Simulation summary

Calculations on tetragonal Ta-V compound Ta5V2 (I4/mmm) with r²SCAN yield a N(E) within ~0.2 eV of E_F of 1.363 states/eV per atom.
Calculations on tetragonal digallium pentatelluride (I4/m) ([001]–[100] shear strain: +3.38%) with SCAN (remark: doubtful) yield a harmonic average of the effective mass of holes over crystal directions of 0.472 mₑ.
With HSE03, we obtain for rhombohedral tin diselenide (R-3m) (uniaxial strain ε = +1% along [11-20]) a calculated smallest valence-to-conduction band gap at the same k-point of 1.209 eV. Experimentally, unstrained SnSe2 (P-3m1) has a smallest direct gap of 1.62 eV (optical measurement).
With r2SCAN+D3(BJ), we obtain for monoclinic tantalum tungsten platinum sulfide (TaWPtS6) (Cm) a crystallographic density D_x of 7.283 g/cm³, a mean distance to the closest neighbouring atom of 2.389 angstrom, a unit cell dimension a of 11.97 angstrom, a b of 3.347 angstrom, a unit-cell parameter c of 10.22 angstrom and a lattice angle β of the conventional cell of 123.1 °.
With r²SCAN, we obtain for rhombohedral Al3Ga2NP4 (R3m) a volume of 18 Å^3/atom.
With MACE-MPA-0 (machine-learned potential), we obtain for rhombohedral Al7As2Sb5 (R3m) a bulk elastic modulus of 57 GPa.
Calculations on cubic double perovskite strontium aluminum tantalate (uniaxial strain ε = +1% along [110]) with SevenNet-l3i5 (machine-learned potential) yield an E_strain of 0.966 meV per atom and a σ (uniaxial, tension positive) of 2.535 GPa.
Calculations on delta-AuSn (P63/mmc) with WC+SOC yield a N(E) within ~0.2 eV of E_F of 0.336 states/eV per atom and an average v_F of 11.06 10⁵ m/s.